First-principles data

formula	space group	system	experimental value	functional	remark	result
Ta2O5 (tantalum(V) oxide)	Cmmm	+1.5% strain applied along the [100] axis	unstrained Ta2O5 (Pmmm): volume 12.73 Å³/atom (diffraction)	SevenNet-0 (machine-learned potential)	-	atomic volume 14.2 Å³ per atom
WSe3 (tungsten triselenide)	P4/ncc	-1.5% biaxial strain in (001), no Poisson relaxation	-	optB88-vdW	-	directional harmonic mean hole mass ⟨1/mh*⟩⁻¹ 5.089 m_0; energy relative to the unstrained structure 6.334 meV atom⁻¹; mean in-plane stress (negative in compression) -2.343 GPa
Fe2OSe	Cmmm	+2% (001) biaxial strain	-	DFT-PBEsol	-	total magnetic moment per atom 0.00 μ_B/atom
Co4AlSiO8	F-43m	-	-	DFT-PBE	-	total magnetic moment per atom 0.93 μ_B/atom
CaCu5	P6/mmm	-	-	DFT-PBE	-	C33 175.5 GPa; C44 44.99 GPa; νH 0.305; isotropic aggregate VP 4.755 km/s; transverse elastic wave velocity in the polycrystal 2.517 km/s; elastic-constant Debye temperature TD 337.2 K
Sn3Se4S2	-	sheet, +2% uniaxial strain in its plane, at right angles to a shortest lattice vector, other dimensions held	-	HSE06@PBE	-	ionization potential (IP) 6.82 eV
Al3P2As	P3m1	-	-	DFT (LDA)	-	computed VBM–CBM gap 1.24 eV
Dy4CoCd	F-43m	-	-	DFT-PBE	-	lattice parameter a 13.42 Å
MnCdTe2	R3m	AFM stacking of FM (10-11) layers	-	DFT-PBE	doubtful: it includes the strain energy of another functional's geometry	energy relative to the FM-initialized state -56.25 meV per Mn atom
GaAlBP3	P3m1	-	-	DFT-PBEsol	-	conduction-band effective mass 0.40 m_0
Mo (molybdenum)	Im-3m	-	volume 15.59 Å³/atom (diffraction)	r²SCAN+rVV10	-	atomic volume 15.5 Å³ per atom
YAlO3	R32	-2% biaxial strain in the (0001) plane	unstrained YAlO3 (perovskite, Pnma): density 5.37 g/cm³ (single crystal)	DFT (r2SCAN)	-	lattice parameter a 5.241 Å; cell length c 14.05 Å; theoretical density 4.886 g/cm3; avg. NN distance rNN 1.990 Å; shortest Y–neighbor distance in the first coordination shell 2.121 Å; distance from yttrium to the furthest atom in its first coordination sphere 2.370 Å
tetragonal tungsten silicide	I4/mmm	-3.6% biaxial strain in (001), no Poisson relaxation	-	PET-MAD-S 1.6 (machine-learned potential)	-	wavenumber of the lowest-lying optical phonon at the Brillouin zone centre (negative if imaginary) 327.5 cm^-1
Fe2RhCo	Cmcm	+3% (001) biaxial strain	-	DFT-PBE	-	total magnetic moment per atom 2.17 μ_B/atom
Ge5Si9	R3m	-	-	DFT (r2SCAN)	-	computed min. direct gap 1.128 eV
MgBe2P2	P-3m1	-2.4% strain applied along the [11-20] axis	-	DFT-PBE	without LO-TO splitting	highest phonon wavenumber at q = 0 (without LO–TO splitting) 539 cm^-1
Sc2GaN3	I4/mmm	-	-	DFT-PBEsol	-	C33 366.4 GPa; C44 155.4 GPa; νH 0.220; isotropic aggregate VP 8.793 km/s; transverse elastic wave velocity in the polycrystal 5.268 km/s; elastic-constant Debye temperature TD 787.2 K
ErS2	P4/nmm	-	-	DFT-PBEsol	-	total magnetic moment per atom 0.92 μ_B/atom
zinc-blende GaN	F-43m	+2.4% uniaxial strain along [001]	-	DFT (LDA)	-	wavenumber of the lowest-lying optical phonon at the Brillouin zone centre (negative if imaginary) 542.6 cm^-1
Al2PSb	R3m	-	-	DFT-PBEsol	-	atomic volume 24.6 Å³ per atom
CaCuH3	Pm-3m	-	-	SevenNet-l3i5 (machine-learned potential)	-	compression modulus 61 GPa
Mg3Be3Zn2S8	C2/m	-	-	GLLB-SC	-	conduction-band effective mass 0.75 m_0
Ta2AgAl	Pmmm	-	-	DFT-PBEsol	-	atomic volume 16.6 Å³ per atom
NiCu2Al	F-43m	at 3 GPa	-	rVV10	-	computed VBM–CBM gap 0.00 eV
TaNb2VC2	Cm	+2.4% strain applied along the [100] axis	-	DFT (r2SCAN)	-	density of electronic states g(E) within roughly 0.2 eV on either side of the Fermi level 0.311 states/eV per atom; energy relative to the unstrained structure 4.218 meV atom⁻¹; uniaxial stress (tension positive) 4.787 GPa
SnHfSi2O8	P2/m	ordering with Pm symmetry, 67% of pairs unlike	-	MACE-MPA-0 (machine-learned potential)	doubtful: a label or description may not fit the structure that was computed	energy relative to the Pm ordering with 22% unlike pairs -10.30 meV atom⁻¹
PbHfO3 (lead hafnium oxide)	Amm2	-	-	DFT-PBEsol	doubtful: it includes the strain energy of another functional's geometry	E − E(Pm-3m) -32.81 meV atom⁻¹
YScInN3	P3m1	+3.6% shear strain between [11-20] and [0001]	-	DFT-PBE	-	computed VBM–CBM gap 1.14 eV
LiNiVO4 (lithium nickel vanadate)	Cmcm	strained +5.4% in shear between [010] and [100]	-	PBE+U	-	total magnetic moment per atom 0.29 μ_B/atom
CoAuIn2	Cmmm	+1% (100) biaxial strain	-	DFT-PBE	doubtful	largest local spin magnetic moment μ_spin 1.288 μ_B
Ba2ZrTiO6	Amm2	+1% (100) biaxial strain	-	DFT-PBE	-	distance from barium to the furthest atom in its first coordination sphere 3.201 Å; relative change in the (100) interplanar spacing -0.641 %
SnHf2MoS8	P3m1	-	-	optB88-vdW	-	density of electronic states g(E) within roughly 0.4 eV on either side of the Fermi level 0.242 states/eV per atom